## H2ZnO2, two-dimensional (2D) nanosheet
hybrid DFT (HSE06) results
E_vac − E_CBM: 1.12 eV

## WSiC2 (space group #160)
DFT (PBE) results
mean density of states in a window of roughly ±0.2 eV centred on EF: 0.405 states/eV per atom
average vF: 3.353 10⁵ m/s

## Cu3Au-type HfRh3, -2.4% (001) biaxial strain
DFT (r2SCAN) results
average volume per atom: 14.7 Å^3/atom
measured: unstrained HfRh3 (Pm-3m): volume 14.96 Å³/atom (diffraction)

## gamma-magnesium orthogermanate
PW91 results
average volume per atom: 10.4 Å^3/atom
measured: volume 10.01 Å³/atom (diffraction)

## In2NSb (space group #160), -1.5% [11-20] uniaxial strain
PET-OMat-S (machine-learned potential) results
average volume per atom: 24.6 Å^3/atom

## Al2AsSb (space group #115)
SevenNet-0+D3(BJ) (machine-learned potential) results
E_f: -0.25 eV atom⁻¹

## Ag2Si2O5 (space group #3)
WC results
conduction-band effective mass: 0.58 m₀

## VPt2Se6, two-dimensional (2D) nanosheet
vdW-DF-cx results
mean density of states in a window of roughly ±0.2 eV centred on EF: 0.595 states/eV per atom
spin polarization near EF: 78.98 %
largest single-site spin moment (m_max): 1.417 μ_B